DFT results

1. monoclinic ordered CdS0.25Se0.25Te0.5 [Pm, No. 6]: PET-OMAD-S (machine-learned potential) volume 30.1 Å³ per atom
2. D022 tantalum trialuminide, +1% uniaxial strain along [001]: PET-OMat-S (machine-learned potential) volume 16.1 Å³ per atom [measured: unstrained TaAl3 (I4/mmm): volume 15.75 Å³/atom (293 K, diffraction)]
3. brookite TiO2 [Pbca], -1.5% uniaxial strain along [010]: GFN1-xTB (tight binding) volume 9.5 Å³ per atom [measured: unstrained TiO2 (Pbca): volume 10.72 Å³/atom (diffraction)]
4. hexagonal Ba3P [P63/mcm, No. 193], at 4 GPa: r2SCAN meta-GGA volume 37.6 Å³ per atom
5. AsI3 [P-31m]: PBE+D3(BJ) volume 36.6 Å³ per atom [measured: AsI3 (R-3): volume 40.19 Å³/atom (diffraction)]
6. In2GaAlS6 [R3]: DFT (PBE) volume 20.4 Å³ per atom
7. B20 ruthenium monosilicide: r2SCAN meta-GGA volume 13.1 Å³ per atom
8. cubic Li3Au [Fm-3m, No. 225]: r2SCAN+SOC volume 15.2 Å³ per atom [measured: volume 15.64 Å³/atom (diffraction)]